DFT results

With HSE06, we obtain for ZrMo2SnSe8 in P2/m (at 2 GPa) a density of states within about 0.4 eV of the Fermi energy of 0.203 states/eV per atom.

Calculations on AuSi2 in Pbca (+1.5% shear strain between [100] and [001]) with r²SCAN yield a theoretical energy band gap of 0.0 eV.

With r²SCAN, we obtain for Ga4In3P6As in R3m (+1% biaxial strain in the (0001) plane) an electron effective mass m* of 0.10 m0.

With r²SCAN+rVV10, we obtain for TaIr2 in Fd-3m a mean atomic volume of 16 Å³/atom.

With r²SCAN, we obtain for AlCr3ZnMnSe8 in R3m a maximum atom-resolved spin moment of 4.318 μ_B.

With r²SCAN+D3(BJ)-ATM, we obtain for Pt2SnS3Se3 in P3m1 (-0.8% biaxial strain in the (0001) plane) an orientationally averaged effective hole mass (harmonic average) of 2.190 m0, a strain-induced change in total energy of 1.607 meV/atom and a mean in-plane stress σ∥ (positive = tensile) of -1.498 GPa.

Calculations on SnSc3 in Pm-3m with SCAN yield a reflectance (589 nm) of 52.13 %, an index of refraction at 589 nm of 2.898, an extinction coefficient κ (λ = 589 nm) of 3.004, an index of refraction at 193 nm of 1.057 and an extinction coefficient κ (λ = 193 nm) of 2.292.

Calculations on PtSi in C2/m with HSE06 yield a theoretical energy band gap of 0.0 eV. As measured, PtSi (phase not stated) has a band gap of 0 eV (metallic, no gap).

With r²SCAN, we obtain for bromellite (BeO) (+1.8% shear strain between [11-20] and [1-100]) a theoretical Eg (direct) of 8.512 eV. Experimentally, unstrained BeO (wurtzite, P63mc) has a band gap of 10.6 eV.

Calculations on ordered Hg0.4Zn0.6Se0.6Te0.4 in R3m with Stillinger-Weber (force field) yield a shear modulus (VRH average) of 21.10 GPa, an E_VRH of 56.53 GPa, a stiffness matrix element C11 of 92.63 GPa, a stiffness matrix element C12 of 46.53 GPa, a stiffness matrix element C13 of 40.80 GPa and a stiffness matrix element C33 of 87.85 GPa.

Calculations on AlLu4Mg3 in P4/mmm with SCAN (remark: doubtful: it includes the strain energy of another functional's geometry) yield a ΔHf of -0.1 eV/atom.

With SevenNet-l3i5 (machine-learned potential), we obtain for 6H-ZnS a mean atomic volume of 20 Å³/atom. As measured, ZnS (16-layer polytype, P63mc) has a volume of 19.78 Å³/atom (diffraction).